{"formula": "MnFeS2", "sg": "P-4m2", "xc": "rVV10", "remark": "doubtful", "softest optical mode frequency at q = 0 (negative if unstable) [cm-1]": 177.9}
{"formula": "Ba8Pt3Pd2", "sg": "C2/m", "xc": "PBEsol", "mean atomic volume [Å^3/atom]": 38.1}
{"formula": "Cu3Mg5Au6", "sg": "Amm2", "xc": "PET-MAD-S 1.6 (machine-learned potential)", "remark": "doubtful: the cell and its end members may not have kept one structure", "mixing energy relative to Au3Mg4 and Au3Cu4 in the I4/mmm structure [meV atom⁻¹]": -12.95}
{"formula": "CoSc2Mg(110) slab", "sg": "P4/mmm", "case": "film thickness 8.8 Å", "xc": "r2SCAN", "remark": "doubtful: it includes the strain energy of another functional's geometry", "γ_surf [J m-2]": 1.31}
{"formula": "Ga2Zn3Sr", "sg": "P6/mmm", "case": "neutral Zn-on-Ga antisite, supercell size: 36 atoms", "xc": "r2SCAN", "mean outward displacement of first-shell atoms from the defect site [Å]": -0.020, "maximum host-atom displacement Δr_max [Å]": 0.054}
{"formula": "α-WB", "sg": "I41/amd", "case": "(100) surface, 4.7 Å film", "xc": "r2SCAN", "γ_surf [J m-2]": 3.75}
{"formula": "Li2Ba2PSb", "sg": "P-6m2", "case": "(11-20) surface, 9.4 Å film", "xc": "LDA", "remark": "doubtful: it includes the strain energy of another functional's geometry", "γ_surf [J m-2]": 0.71}
{"formula": "Ga4FeSr", "sg": "Pmma", "case": "In incorporated on the Ga sublattice (4-fold site), substitution level 1/16", "xc": "PBEsol+DMFT", "largest persistent d-electron local moment in the paramagnet [Bohr magnetons]": 1.082, "largest instantaneous d-shell moment m_inst [Bohr magnetons]": 1.969}
{"formula": "NbTaAsP(010) slab", "sg": "Cm", "case": "film thickness 8.4 Å", "xc": "PBEsol", "γ_surf [J m-2]": 2.77}
{"formula": "PtSn4S8Se2", "sg": "P3m1", "case": "Sb incorporated on the Sn sublattice (site 2 of 4), 8.33% Sb-doped", "xc": "r²SCAN+D3(BJ)", "remark": "doubtful", "total magnetization of the cell [Bohr magnetons]": 0.125, "maximum site-projected spin moment [Bohr magnetons]": 0.021}
{"formula": "TiHf2S5Se", "sg": "Cm", "case": "2D form, 1-layer", "xc": "HSE06+D3", "CBM depth below vacuum [eV]": 5.20}
{"formula": "LaNiGe3", "sg": "I4mm", "xc": "TM", "density of states within about 0.4 eV of the Fermi energy [states/eV per atom]": 0.278}
{"formula": "MoGe5N8", "sg": "Pmma", "case": "closely spaced dopants", "xc": "PBEsol+DMFT", "largest persistent d-electron local moment in the paramagnet [Bohr magnetons]": 0.835, "largest instantaneous d-shell moment m_inst [Bohr magnetons]": 1.856}
{"formula": "Al2CuRu", "sg": "Fm-3m", "xc": "r²SCAN+SOC", "remark": "doubtful: it includes the strain energy of another functional's geometry", "heat of formation [eV atom⁻¹]": -0.48}
{"formula": "Au2Pd2V(110) slab", "sg": "I4/mmm", "case": "film thickness 3.9 Å", "xc": "r²SCAN+SOC", "density of states within about 0.2 eV of the Fermi energy [states/eV per atom]": 0.922}
{"formula": "Fe2P2O7 (iron(II) pyrophosphate)", "sg": "C2/m", "case": "Ge incorporated on the P sublattice, substitution level 1/6", "xc": "vdW-DF-cx", "remark": "doubtful: it includes the strain energy of another functional's geometry", "substitution energy E_sub [eV]": 1.26}
{"formula": "RhY2Mg", "sg": "P4/mmm", "xc": "r2SCAN", "lattice parameter along the a axis [Å]": 3.482, "cell parameter along the c axis [Å]": 7.941}
{"formula": "ZnSrBaSeO6", "sg": "F-43m", "xc": "BEEF-vdW", "remark": "doubtful: the cell and its end members may not have kept one structure", "mixing energy relative to Ba2ZnSeO6 and Sr2ZnSeO6 in the Fm-3m structure [meV atom⁻¹]": 8.389}
{"formula": "Ba2ZnO3", "sg": "C2/c", "case": "Ru substituting for Zn, 1 in 4", "xc": "DD-r²SCANH", "calculated largest energy gap near the Fermi level [eV]": 2.993, "calculated highest occupied to lowest unoccupied eigenvalue gap [eV]": 2.993}
{"formula": "Mn8Nb2TiZr", "sg": "P3m1", "xc": "AM05", "remark": "doubtful: it includes the strain energy of another functional's geometry", "heat of formation [eV atom⁻¹]": -0.23}
{"formula": "Pt4ScCa2Si3", "sg": "C222", "case": "neutral O interstitial, supercell size: 30 atoms", "xc": "PBEsol", "remark": "doubtful: the average over energy may be far from the value at the Fermi level itself, and can even change the other way", "density of states within about 0.4 eV of the Fermi energy [states/eV per atom]": 0.505}
{"formula": "ZnMgO2", "sg": "P-4m2", "case": "neutral Mg-on-Zn antisite, supercell size: 32 atoms", "xc": "PBEsol+D3", "calculated largest energy gap near the Fermi level [eV]": 1.961, "calculated highest occupied to lowest unoccupied eigenvalue gap [eV]": 1.961, "observed": "ZnMgO2 (alloy, P63mc): band gap = 4.5 eV (film)"}
{"formula": "CdPb4Te5(100) slab", "sg": "C2/m", "case": "film thickness 15.4 Å", "xc": "r2SCAN", "CBM depth below vacuum [eV]": 3.84}
{"formula": "NbNiO4(100) slab", "sg": "I4_1md", "case": "film thickness 9.8 Å", "xc": "PBEsol", "γ_surf [J m-2]": 0.69}